First-principles data

zinc-blende ZnO, -3% biaxial strain in the (111) plane, other dimensions held / HSE06@PBE / calculated energy band gap 2.58 eV; vs measured: unstrained ZnO (zinc blende, F-43m): band gap 3.27 eV
LiSbTe₂ [R3̄m, No. 166] / PBE / calculated energy band gap 0.72 eV
BeTe [F4̄3m, No. 216], +3.6% biaxial strain in the (110) plane / HSEsol / calculated energy band gap 2.37 eV; vs measured: unstrained BeTe (zinc blende, F-43m): band gap 2.8 eV (300 K, indirect, optical reflection)
AlCu [P2₁3, No. 198] / PBEsol / calculated energy band gap 0.00 eV; vs measured: AlCu (C2/m): band gap 0 eV (metallic, no gap)
AlGa₂N₃ [I4̄m2, No. 119] / GW (G0W0@PBE) / calculated energy band gap 3.72 eV; vs measured: AlGa2N3 (alloy, P63mc): band gap 4.09 eV (film, photoluminescence peak)
CsCl-type RbI [Pm3̄m, No. 221] / HSE06@PBE / calculated energy band gap 4.48 eV; vs measured: RbI (rocksalt, Fm-3m): band gap 6.1 eV
3C-SiC, +3.6% shear strain between [001] and [110] / PBE0 / calculated energy band gap 2.77 eV; vs measured: unstrained SiC (F-43m): band gap 2.42 eV (2 K)
tetragonal SrC2 [I4/mmm] / PBEsol / calculated energy band gap 1.41 eV
argutite (GeO₂) / revPBE / calculated energy band gap 1.68 eV; vs measured: band gap 4.68 eV (rutile)
AlGa₂PSb₂ [I4̄m2, No. 119], on the lattice of Ga2AlPAs2 / PBE+D2 / calculated energy band gap 0.39 eV
zinc-blende ZnS [F4̄3m, No. 216], +1.6% biaxial strain in the (001) plane / HSE06@PBE / calculated energy band gap 3.27 eV; vs measured: unstrained ZnS (zinc blende, F-43m): band gap 3.68 eV (direct, bulk)
SrZn2As2 [P-3m1] / GW (G0W0@PBE) / calculated energy band gap 0.92 eV
B1 MgS, +2% biaxial strain in the (001) plane / GW (G0W0@PBE) / calculated energy band gap 4.06 eV
B₂AsSb [P4̄m2, No. 115], at 12 GPa / PBE0 / calculated energy band gap 2.01 eV
cubic Ca₃PCl₃, +3% biaxial strain in the (001) plane / GW (G0W0@PBEsol) / calculated energy band gap 3.52 eV
rutile SnO2 [P42/mnm], -3% biaxial strain in the (001) plane, other dimensions held / PBE0 / calculated energy band gap 4.18 eV; vs measured: unstrained SnO2 (rutile, P42/mnm): band gap 3.8 eV (powder, UV-vis-NIR diffuse reflectance)
CdGeN2 [R-3m], on the lattice of ZnGeN2 / PBE0@PBE / calculated energy band gap 3.23 eV
Al₂GaInN₄ [I4̄, No. 82] / r2SCAN / calculated energy band gap 2.61 eV
AlLiSi [F4̄3m, No. 216] / HSE06 / calculated energy band gap 0.69 eV
D022 VAl3 [I4/mmm], +1.5% uniaxial strain along [110] / PBEsol / calculated energy band gap 0.00 eV
c-BP, +3% biaxial strain in the (001) plane, other dimensions held / GW (G0W0@PBE) / calculated energy band gap 1.58 eV; vs measured: unstrained BP (F-43m): band gap 2.0 eV (300 K)
MgCaGe₂O₆ [R3̄, No. 148] / HSE06@PBE / calculated energy band gap 5.70 eV
antifluorite K₂S, at 2 GPa / GW (G0W0@PBE) / calculated energy band gap 4.41 eV
TiHfGe [R3m, No. 160] / PBE / calculated energy band gap 0.00 eV